We ran DFT (PBEsol) on 2H-copper aluminum oxide (remark: without LO-TO splitting) and found that its ω_max(Γ) is 834 cm⁻¹. Experiment gives CuAlO2 (delafossite, R-3m) a highest zone-centre phonon of 767 cm⁻¹ (powder, Raman spectroscopy).
We ran rigid-ion Morse (force field) on SnGe2SiO8 in Immm and found that its volume per atom is 10 Å³/atom.
When InGa2AlSe6 in Cm is calculated with DFT (PBE), the average electron effective mass is 0.16 m₀.
We ran DFT (PBE) on Cs3RbPt2Cl12 in P-4m2, no. 115 (sheared by +6.75% between the [001] and [100] axes) and found that its calculated Eg (direct) is 1.974 eV.
When CdCl2 in R-3m is calculated with rVV10, the largest normal-mode wavenumber at the simulation cell's Brillouin-zone center is 228.4 cm⁻¹.
When Ge3SSeTe in Imm2, no. 44 is calculated with revPBE, the formation energy from the elements is -0.2 eV per atom.
We ran DFT (PBE) on cubic aluminum nitride in F-43m, no. 216 and found that its volume per atom is 11 Å³/atom. Experimentally, AlN (P63mc) has a volume of 10.43 Å³/atom (diffraction).
We ran DFT (PBE) on Co in Fm-3m and found that its magnetization M is 1.6 Bohr magnetons per atom. Experimentally, it has a saturation moment per atom of 1.8 μB (fcc).